- ScZrAu₆ (space group P4/mmm, #123): r2SCAN+SOC DOS near EF (about ±0.2 eV) 0.810 states/eV per atom
- CsPbBiI₆ (space group P312, #149): DFT (PBEsol) average high-frequency dielectric constant 4.369, orientationally averaged refractive index in the long-wavelength limit 2.090, refractive index difference ne − no -0.291
- InPS₃Se (space group P1, #1), +1.5% uniaxial strain parallel to [001]: DFT (r2SCAN) static dielectric constant ε0 8.7
- KNO2 (space group Imm2): AFQMC energy of cohesion 3.728 eV/atom
- In2Ga3P3Te2Se (space group Pmm2): SCAN (remark: doubtful) electron effective mass 0.11 m0
- H (space group Pa3̄, #205), under an applied pressure of 1 GPa: HSE06+D3 (remark: doubtful: two programs disagree under rVV10) calculated Eg 10.45 eV; vs lab value: H2 (solid, P63/mmc) at ambient pressure: band gap 15.0 eV (solid molecular hydrogen)
- KLi₅F₆ (space group C2/m, #12): DFT (PBEsol) (remark: doubtful: the cell and its end members may not have kept one structure) ΔE_mix vs. Fm3̄m KF and Fm3̄m LiF 107.9 meV/atom
- CsBaIrH₆ (space group F4̄3m, #216): DFT (r2SCAN) (remark: without LO-TO splitting) ω_max(Γ) 2005 cm⁻¹
- IrNiGe (space group P4/nmm, #129): DFT (r2SCAN) crystal density 13.61 g/cc, mean nearest-neighbour (NN) spacing 2.394 Å, lattice parameter a 3.601 Å, unit cell dimension c 6.086 Å, average of the 13 shortest interatomic distances from the Ir site 2.811 Å
- BaCu₂Se₂ (space group I4₁/amd, #141): DFT (r2SCAN) min. optical phonon freq. at Γ (imag. as negative) 25.12 cm⁻¹, average high-frequency dielectric constant 5.585, orientationally averaged refractive index in the long-wavelength limit 2.363
- CoSbS (space group P213): hybrid DFT (HSE06) calculated Eg 1.40 eV; vs lab value: CoSbS (pararammelsbergite type, Pbca): band gap 0.5 eV (thermal gap, from data above 600 K, resistivity vs temperature)
- TiIr (space group Pnma): SOGGA11 (remark: doubtful: it relaxed to a cell whose proportions differ from the given one's by over 8%) cell volume per atom 15.9 Å³ per atom; vs lab value: TiIr (P4/mmm): volume 14.74 Å³/atom (diffraction)
- La₄S₂TeSeH₄ (space group C2/m, #12), (010) biaxial strain, ε = -0.75%: DSH+SOC calculated Eg 2.83 eV
- CaLaAgSe₃ (space group P2₁/m, #11): DFT-LDA formation energy per atom -1.56 eV/atom
- HgZn₅S₄Te₂ (space group R3, #146): hybrid DFT (HSE06) calculated Eg 1.53 eV
- I2Br (space group C2), +2% uniaxial strain along [010]: rVV10 cell volume per atom 39.5 Å³ per atom
- H₂Mg₂O₃ (space group P3̄m1, #164): vdW-DF-cx cell volume per atom 8.7 Å³ per atom
- CaCuAl (space group P6̄2m, #189): DFT (r2SCAN) lattice parameter a 7.023 Å, unit cell dimension c 4.163 Å, crystal density 3.659 g/cc, mean nearest-neighbour (NN) spacing 2.761 Å
- Mg₄Pt₃AuGa₂ (space group C2, #5), biaxially strained by +3% in the (001) plane, cell otherwise fixed: DFT (PBEsol) min. optical phonon freq. at Γ (imag. as negative) 53.64 cm⁻¹
- Hf₃Si (space group I4/mmm, #139): DFT (r2SCAN) calculated Eg 0.00 eV
- TaWSe₂Te₂ (space group P3m1, #156), (0001) biaxial strain, ε = -0.5%: DFT (r2SCAN) DOS near EF (about ±0.2 eV) 0.472 states/eV per atom
- BaMg₂O₃ (space group Immm, #71), (100) biaxial strain, ε = -0.8%: DFT (r2SCAN) cell volume per atom 13.1 Å³ per atom
- CsAg₃Se₂ (space group P3̄m1, #164): PET-MAD-S 1.6 (machine-learned potential) (remark: doubtful: it relaxed to a cell whose proportions differ from the given one's by over 8%) G_VRH 6.66 GPa, E_VRH 16.87 GPa, elastic stiffness coefficient c11 27.59 GPa, elastic stiffness coefficient c12 8.61 GPa, elastic stiffness coefficient c13 10.71 GPa, elastic stiffness coefficient c33 10.16 GPa
- Zr₂BTe (space group R3̄m, #166): SOGGA cell volume per atom 18.7 Å³ per atom